GaAlMn2LaC (space group P4mm)
functional: r2SCAN meta-GGA
remark: doubtful
V/N: 16.2 A^3/atom

Pd2Zr3Hf (space group P4mm), pressurized to 8 GPa
functional: WC
V/N: 18.4 A^3/atom

ZrGeO4 (space group Cmmm), -0.8% biaxial strain in the (010) plane
functional: r2SCAN meta-GGA
V/N: 11.0 A^3/atom
measured: unstrained ZrGeO4 (I41/a): volume 10.41 Å³/atom (diffraction)

AlScLa2O6 (space group P-6m2)
functional: r2SCAN meta-GGA
V/N: 17.6 A^3/atom